DFT results

PBE+D3(BJ) predicts that ZrCl4 (P2/c) (-3.6% biaxial strain in the (001) plane, other dimensions held) (remark: without LO-TO splitting) has an ω_max(Γ) of 402 cm⁻¹.

PBEsol gives hexagonal Na₂MgSn (No. 194) (under uniaxial strain of +2% in the [0001] direction) (remark: without LO-TO splitting) an ω_max(Γ) of 200 cm⁻¹.

CHGNet 0.3.0 (machine-learned potential) gives tetragonal NaCuSe (No. 129) (+2% uniaxial deformation along [110], cell otherwise fixed) (remark: without LO-TO splitting) an ω_max(Γ) of 137 cm⁻¹.

MACE-MPA-0 (machine-learned potential) gives trigonal Ge₃Si₂C (No. 156) (remark: without LO-TO splitting) an ω_max(Γ) of 504 cm⁻¹.

PET-OMat-S (machine-learned potential) predicts that tetragonal Ba₂MnTaO₆ (No. 123) (remark: without LO-TO splitting) has an ω_max(Γ) of 669 cm⁻¹.

PBE gives an ultrathin sheet of NiO (strained +2% along both in-plane axes) (remark: without LO-TO splitting) an ω_max(Γ) of 373 cm⁻¹.

r²SCAN predicts that ZrGeO4 (P-4m2) (remark: without LO-TO splitting) has an ω_max(Γ) of 713 cm⁻¹. Experiment gives ZrGeO4 (I41/a) a highest zone-centre phonon of 802 cm⁻¹ (powder, Raman spectroscopy).

PET-MAD-S 1.6+D3(BJ) (machine-learned potential) predicts that HgZnS2 (R3m) (at 6 GPa) (remark: without LO-TO splitting) has an ω_max(Γ) of 370 cm⁻¹.

LDA gives InS (R3m) (remark: without LO-TO splitting) an ω_max(Γ) of 301 cm⁻¹. Experimentally, InS (Pnnm) has a highest zone-centre phonon of 317.6 cm⁻¹ (single crystal, 300 K, Raman scattering).

PET-OMat-S (machine-learned potential) gives CuPt-ordered InGaSb₂ (-2.4% (0001) biaxial strain) (remark: without LO-TO splitting) an ω_max(Γ) of 199 cm⁻¹.

PET-OMat-S (machine-learned potential) predicts that hcp Sc (P63/mmc) (at 1.5 GPa) (remark: without LO-TO splitting) has an ω_max(Γ) of 235 cm⁻¹. Measurements on Sc (P63/mmc) at ambient pressure find a highest zone-centre phonon of 230.5 cm⁻¹ (inelastic neutron scattering).

SevenNet-l3i5 (machine-learned potential) predicts that cubic Fe₇Ru (No. 229) (remark: without LO-TO splitting) has an ω_max(Γ) of 251 cm⁻¹.